crystal; space group; system; functional; remark; result; measured
potassium nitrate-IV; -; +3% (001) biaxial strain, out-of-plane dimension fixed; HSE06@PBE; -; computed electronic band gap 5.0 eV; -
zirconia (ZrO2); Pca21; -; PET-OMat-S (machine-learned potential); -; "G_Hill 96.95 GPa; Hill-averaged Young's modulus 248.6 GPa; ν (Hill average) 0.282; longitudinal wave speed c_L in a polycrystal 7.371 km s⁻¹; transverse wave speed c_T in a polycrystalline solid 4.060 km s⁻¹; Debye temperature from elastic constants 595.2 K"; "ZrO2 (monoclinic, P21/c): shear modulus = 97 GPa (polycrystal, extrapolated to zero porosity); ZrO2 (phase not stated): Young's modulus = 190 GPa (298 K), Poisson's ratio = 0.31 (engineering ceramic), longitudinal speed of sound = 7020 m/s (ceramic, sample density 5.70 g/cm3), transverse speed of sound = 3660 m/s (ceramic, sample density 5.70 g/cm3)"
ordered PbZr0.5Ti0.5O3; P4mm; -; r²SCAN; doubtful: it includes the strain energy of another functional's geometry; formation energy -2.7 eV atom⁻¹; -
diruthenium phosphide (Ru2P); Pnma; biaxially strained by +1% in the (001) plane; SevenNet-l3i5 (machine-learned potential); -; V/N 14 Å³/atom; unstrained Ru2P (Pnma): volume = 13.09 Å³/atom (diffraction)
face-centered cubic cadmium; -; -; RPBE; -; bulk modulus K 58 GPa; Cd (P63/mmc): bulk modulus = 47.7 GPa
body-centered cubic silver phosphate; -; -; GGA-PBEsol; -; V/N 13 Å³/atom; volume = 13.68 Å³/atom (diffraction)
cubic perovskite barium zirconate; -; uniaxial strain ε = +1.6% along [111]; LDA; -; "lowest optical phonon frequency at Γ (imaginary shown as negative) 90.07 cm-1; ε_∞ (isotropic average) 4.933"; unstrained BaZrO3 (Pm-3m): electronic permittivity = 4
WReS4; -; 2D sheet; r²SCAN; -; N(E) within ~0.2 eV of E_F 0.452 states/eV per atom; -